Calculated properties

trirutile magnesium antimonate by r²SCAN => enthalpy of formation -1.95 eV/atom; vs measured: formation enthalpy -1733 kJ/mol (at 298 K, from the Gibbs energy and entropy)
BF5Li2 in I4_1/amd by r²SCAN => enthalpy of formation -3.15 eV/atom
In3Mg in Pm-3m by r²SCAN => enthalpy of formation -0.07 eV/atom
ilmenite-type lithium metaarsenate in R-3 by r²SCAN => enthalpy of formation -1.72 eV/atom